{"compound": "Y2CoAl4Ge2", "space_group": "I4/mmm", "system": "(001) surface, 9.7 Å film", "method": "HSE06", "E_vac − EF [eV]": 2.5}
{"compound": "Sc3BiTe2", "space_group": "I4/mmm, #139", "method": "LDA", "remark": "doubtful: it includes the strain energy of another functional's geometry", "formation energy from the elements [eV/atom]": -1.1}
{"compound": "NiWO4", "space_group": "P21/c", "system": "(001) surface, 7.5 Å film", "method": "HSE06", "remark": "doubtful: the cell's symmetry or starting geometry may have kept it from a lower structure", "calculated band-gap energy [eV]": 3.2, "measured": "bulk NiWO4 (monoclinic wolframite, P2/c): band gap = 3.0 eV (powder, 300 K, optical absorption)"}
{"compound": "Pd6Sb2P", "space_group": "P31m", "system": "neutral Pd vacancy (11-fold site), 27-atom cell, from the pure elements", "method": "AM05", "remark": "doubtful: it includes the strain energy of another functional's geometry", "defect formation energy [eV]": 0.7}
{"compound": "FePd2Zn", "system": "(110) film, about 8 Å thick, with Ga for the outermost Zn", "method": "HSE06", "remark": "doubtful", "mean density of states in a window of roughly ±0.2 eV centred on EF [states/eV per atom]": 0.288, "near-EF spin polarization [%]": -6.37}
{"compound": "Zr2Ti3NbN6", "space_group": "P3m1, #156", "method": "HSE06", "mean density of states in a window of roughly ±0.4 eV centred on EF [states/eV per atom]": 0.313}
{"compound": "EuAu2Ge2(100) surface", "space_group": "I4/mmm, #139", "system": "t_film = 6.6 Å", "method": "HSE06", "calculated band-gap energy [eV]": 0.0}
{"compound": "MgAc2O4(100) surface", "space_group": "I4/mmm, #139", "system": "t_film = 3.9 Å", "method": "r2SCAN+D4", "electron affinity (EA) [eV]": 1.2}
{"compound": "Ta3W2N5", "space_group": "Amm2, #38", "system": "neutral Ta-site vacancy (V_{Ta}) (site 3 of 3), 50 atoms per supercell", "method": "optB88-vdW", "mean density of states in a window of roughly ±0.4 eV centred on EF [states/eV per atom]": 0.293}
{"compound": "Ca2Pd2Bi(100) surface", "space_group": "P4/mbm, #127", "system": "t_film = 3.9 Å", "method": "r2SCAN+rVV10+SOC", "E_vac − EF [eV]": 2.9}
{"compound": "CsCuF3(101) surface", "space_group": "P4/mbm, #127", "system": "t_film = 6.7 Å", "method": "r2SCAN+D3(BJ)", "max. atomic spin moment ms [μ_B]": 0.769}
{"compound": "CuGa4AlO8", "space_group": "F-43m, #216", "system": "neutral H interstitial (H_{i}), 28-atom host supercell, chemical potentials taken from the elemental phases", "method": "r2SCAN+rVV10", "remark": "doubtful: a missing or small moment may come from starting with too little spin, or none", "defect formation energy [eV]": 1.5}